[DFT-r2SCAN] Sc2Co3Si in P63/mmc: density = 6.141 g/cm3, average nearest-neighbor distance = 2.477 Å, a-axis lattice constant = 4.984 Å, cell parameter along the c axis = 7.412 Å, Si-site bond length averaged over the 6 nearest neighbours = 2.366 Å [lab value: a = 4.945, c = 7.91 Å]
[rigid-ion Morse (force field)] Mg2Sc2O5 in P63/mmc, -3% uniaxial strain along [1-100]: volume per atom = 12.5 Å3/atom